{"compound": "low-pressure Mg3BN3", "system": "ε_biax = +1.5% in the (0001) plane", "method": "MS1", "theoretical E_gap [eV]": 1.67}
{"compound": "rhombohedral NaZnSeH", "space_group": "R-3m", "system": "ε_biax = -1.5% in the (11-20) plane", "method": "PBEsol", "theoretical E_gap [eV]": 2.04}
{"compound": "tetragonal TaPd", "space_group": "P4/nmm", "method": "SCAN", "theoretical E_gap [eV]": 0.00}
{"compound": "PdCoO2 delafossite", "method": "HSE06", "theoretical E_gap [eV]": 0.00, "measured": "band gap 0 eV (a metal, no gap)"}
{"compound": "rhombohedral CdAlAsSe", "space_group": "R3m", "system": "ε_biax = -3% in the (0001) plane", "method": "HSE06", "theoretical E_gap [eV]": 1.90}
{"compound": "tetragonal LaIr2Al2", "space_group": "I4/mmm", "method": "r2SCAN+SOC", "theoretical E_gap [eV]": 0.00}
{"compound": "tetragonal LaCoSi3", "space_group": "I4mm", "method": "LAK", "theoretical E_gap [eV]": 0.00}
{"compound": "tetragonal TaNi2Cu", "space_group": "I4/mmm", "method": "PBEsol", "theoretical E_gap [eV]": 0.00}
{"compound": "orthorhombic Pt3In4", "space_group": "Cmmm", "method": "WC", "theoretical E_gap [eV]": 0.00}
{"compound": "hexagonal W4Cu3", "space_group": "P6/mmm", "method": "HSE06", "theoretical E_gap [eV]": 0.00}
{"compound": "orthorhombic ordered Sn0.5Si0.5O2", "space_group": "Cmmm", "method": "PBEsol", "theoretical E_gap [eV]": 2.11}
{"compound": "ZrTiN2O", "space_group": "C2/m", "method": "HISS+SOC", "theoretical E_gap [eV]": 2.04}